Calculated properties

| Formula | Symmetry | System | Functional | Computed energy gap [eV] | lab value |
|---|---|---|---|---|---|
| Cs<sub>2</sub>H<sub>2</sub>Pd | I4/mmm | - | PBEsol | 1.3 | - |
| LaOPZn(100) slab | P4/nmm | 10.0-Å-thick slab | HSE06 | 1.7 | bulk LaOPZn (P4/nmm): band gap = 1.5 eV (approximate) |
| CuTa<sub>5</sub>(110) slab | C2/m | 9.6-Å-thick slab | r2SCAN | 0.0 | - |
| Mg2LaZn4 | I4/mmm | (100) surface, 3.5 Å film | HISS+SOC | 0.0 | - |
| AlGaHf(100) slab | P4/nmm | 9.6-Å-thick slab | HSE06 | 0.0 | - |
| Cu<sub>2</sub>MnPt | I4/mmm | - | PBEsol+DMFT | 0.0 | - |
| SnBr2 | P-3m1 | sheet, 2 layers | HSEsol | 2.7 | bulk SnBr2 (Pnma): band gap = 3.4 eV (powder, 300 K, diffuse reflectance) |
| MoRu<sub>2</sub>Si<sub>3</sub>Zr<sub>3</sub>(010) slab | Amm2 | 11.8-Å-thick slab | r2SCAN | 0.0 | - |
| HfSiTa | - | (100)-cut slab, thickness ≈ 11 Å, indices referred to the ordered cell, Zr substituted for the outermost Ta | r2SCAN | 0.0 | - |
| SnAg | P63/mmc | - | r2SCAN+SOC | 0.0 | - |
| Al<sub>2</sub>As<sub>4</sub>In<sub>3</sub>P | Imm2 | - | HSE06 | 1.4 | - |
| Cd2Be4Se5S | P1 | - | HSE06 | 3.5 | - |